formula & symmetry & system & method & remark & result & observed \\
\hline
barium indium niobate (Ba$_2$InNbO$_6$) & P4/mmm, No. 123 & -0.5% biaxial strain in the (001) plane & vdW-DF2 & doubtful: the gap is so narrow that the bands may be inverted & directionally averaged hole effective mass (harmonic mean) 0.661 m0 & - \\
AlTa$_2$ & P4$_2$/mnm, No. 136 & on the lattice of V2Al & DFT (PBE) & - & mean nearest-neighbour (NN) spacing 2.477 angstrom; first-shell ⟨d⟩ at the Ta site 2.789 angstrom & - \\
InKS$_2$ & R-3m, No. 166 & +1.5% biaxial strain in the (0001) plane, other dimensions held & MACE-MPA-0 (machine-learned potential) & - & strain energy 3.892 meV/atom; ⟨σ$_∥$⟩ (tension positive) 1.635 GPa & - \\
cubic Ag2O & Pn-3m & - & PBE+D3 & - & V/N 18.5 Å³ per atom & volume = 17.50 Å³/atom (diffraction) \\
N$_3$NbTa$_2$ & P-6, No. 174 & - & revPBE & - & E$_f$ -1.23 eV/atom & - \\
Al$_7$Rh$_3$TaW & P312, No. 149 & - & PET-OMAD-S (machine-learned potential) & - & lowest zone-center optical phonon frequency (negative if imaginary) 76.90 cm^-1 & - \\
ordered Cd$_{0.5}$Zn$_{0.5}$Se$_{0.5}$Te$_{0.5}$ & Pmm2, No. 25 & -2.4% biaxial strain in the (100) plane & SevenNet-l3i5+D3(BJ) (machine-learned potential) & - & V/N 27.7 Å³ per atom & - \\
InGa3Al2N6 & P-4m2 & -2.25% biaxial strain in the (110) plane, other dimensions held & PET-OMat-S (machine-learned potential) & without LO-TO splitting & maximum zone-center phonon frequency (no LO-TO splitting) 788 cm^-1 & - \\
lithium thioantimonate (Li$_3$SbS$_4$) & I-43m, No. 217 & - & AM05 & - & directionally averaged hole effective mass (harmonic mean) 0.742 m0 & - \\
HfSnO4 & Cmmm & - & TASK & - & average electron effective mass 0.38 m0 & - \\
KO$_6$ScSn$_2$ & P4/mmm, No. 123 & - & MACE-MPA-0+D3(BJ) (machine-learned potential) & - & V/N 12.9 Å³ per atom & - \\
HfZrO4 & Pc & -1.5% biaxial strain in the (001) plane, other dimensions held & r2SCAN meta-GGA & - & average electron effective mass 2.02 m0 & - \\
BrCl$_2$CsPb & P4/mmm, No. 123 & +2.4% biaxial strain in the (100) plane, other dimensions held & PBEsol+D3(BJ) & - & computed E$_g$ (direct) 1.524 eV & unstrained BrCl2CsPb (alloy, Pnma): band gap = 2.88 eV \\
Br$_2$CsIPb & P4/mmm, No. 123 & P4/mmm order & HSE06 hybrid DFT & - & computed VBM–CBM gap 1.87 eV & - \\
ordered Si$_{0.5}$Ge$_{0.5}$ & C2/c, No. 15 & - & PET-OMat-S (machine-learned potential) & - & relative energy vs. Pmma ordering -4.965 meV/atom & - \\
β-MoGe2 & I4/mmm & +0.5% biaxial strain in the (001) plane & CHGNet 0.3.0 (machine-learned potential) & without LO-TO splitting & maximum zone-center phonon frequency (no LO-TO splitting) 176 cm^-1 & - \\
ordered Cs$_{0.5}$Li$_{0.5}$TaO$_3$ & Pmm2, No. 25 & - & SevenNet-0 (machine-learned potential) & - & E$_f$ -2.63 eV/atom & - \\
GeO$_8$TiZr$_2$ & I-4, No. 82 & on the lattice of HfZr2TiO8 & WC & - & directionally averaged hole effective mass (harmonic mean) 2.148 m0 & - \\
germanium disulfide (GeS$_2$) & I-42d, No. 122 & +2% uniaxial strain along [110] & PET-OMat-S (machine-learned potential) & - & V/N 25.8 Å³ per atom & unstrained GeS2 (I-42d): volume = 22.88 Å³/atom (diffraction) \\
AlN & F-43m & - & r2SCAN meta-GGA & without LO-TO splitting & maximum zone-center phonon frequency (no LO-TO splitting) 663 cm^-1 & AlN (F-43m): highest zone-centre phonon = 646 cm⁻¹ (film, infrared spectroscopic ellipsometry) \\
GePd$_6$Si$_2$ & P-62m, No. 189 & - & MACE-MPA-0 (machine-learned potential) & - & compression modulus 166 GPa & - \\
Mn$_2$O$_3$Tl$_2$ & P4$_3$2$_1$2, No. 96 & - & PBE+U & - & V/N 17.5 Å³ per atom & - \\
Ni2AuIn3 & Cccm & - & DFT (PBEsol) & - & d$_{max}$ from Au to its first coordination shell 2.742 angstrom & - \\
BaO$_6$PbZr$_2$ & Pmm2, No. 25 & - & LAK & doubtful & directionally averaged hole effective mass (harmonic mean) 1.742 m0 & - \\
GeN$_8$PbSi$_4$ & R3m, No. 160 & - & rSCAN & - & average electron effective mass 0.33 m0 & - \\
B$_2$NP & P-6m2, No. 187 & - & DFT-LDA & - & average electron effective mass 0.27 m0 & - \\
simple cubic arsenic & - & - & optB88-vdW & - & average Fermi velocity 15.89 10⁵ m/s & - \\
ordered In$_{0.5}$Ga$_{0.5}$AlO$_3$ & R3, No. 146 & +1.6% uniaxial strain along [0001], other dimensions held & HSE06@PBE & - & computed E$_g$ (direct) 4.563 eV & - \\
ordered Mg$_{0.25}$Zn$_{0.75}$O & Pmm2, No. 25 & - & HSE06@PBE & - & computed E$_g$ (direct) 2.897 eV & Mg0.25Zn0.75O (alloy, wurtzite, P63mc): band gap = 3.8 eV (film, 300 K, optical absorption) \\
Li$_2$PbSi & P6$_3$/mmc, No. 194 & - & LAK & doubtful & density of states within about 0.2 eV of the Fermi energy 0.358 states/eV per atom & - \\
MoSe$_5$Zr & I4mm, No. 107 & - & SCAN & - & density of states within about 0.2 eV of the Fermi energy 0.595 states/eV per atom & - \\
BaSrF4 & P4/mmm & - & DFT (PBEsol) & - & elastic tensor component C$_{33}$ 113.0 GPa; elastic tensor component C$_{44}$ 27.97 GPa; Voigt-Reuss-Hill Poisson ratio ν$_{VRH}$ 0.308; v$_L$ (polycrystal) 4.753 km/s; polycrystalline shear wave velocity 2.504 km/s; Θ$_D$ (elastic) 319.3 K & - \\